rhombohedral Al3BP4 (R3m, #160) / PBEsol / V/N 18.2 Å³/atom
tetragonal Bi2LaPt (P4/nmm, #129) / PBEsol / V/N 26.5 Å³/atom
tetragonal Br6NbV (I4/mmm, #139) / HSE06 / V/N 35.3 Å³/atom
monoclinic ordered Cs0.5Rb0.5TlHgS2 (P2, #3) / r2SCAN / V/N 35.1 Å³/atom
tetragonal AgNbPtRh (I-4m2, #119) / HSE06 / V/N 15.5 Å³/atom
stannite CZGeSe / CAM-B3LYP / V/N 22.3 Å³/atom; vs measured: volume = 21.73 Å³/atom (diffraction)
tetragonal Ba2IrNZn (P4/mmm, #123), -1% uniaxial deformation along [110] / HISS / V/N 25.3 Å³/atom
monoclinic O4PbSi (P2/c, #13) / r2SCAN / V/N 10.5 Å³/atom
cubic AlCrNiTi (F-43m, #216) / AM05 / V/N 12.7 Å³/atom
zinc-blende ZnS (F-43m) / AFQMC / V/N 19.6 Å³/atom; vs measured: volume = 19.84 Å³/atom (diffraction)
GaAl2As3 (P3m1), -2% biaxial strain in the (10-10) plane / PET-MAD-S 1.6 (machine-learned potential) / V/N 22.3 Å³/atom
tetragonal Ag2AuMnS4 (I-42m, #121), (001) in-plane biaxial strain of -0.5% / HSE06 / V/N 22.2 Å³/atom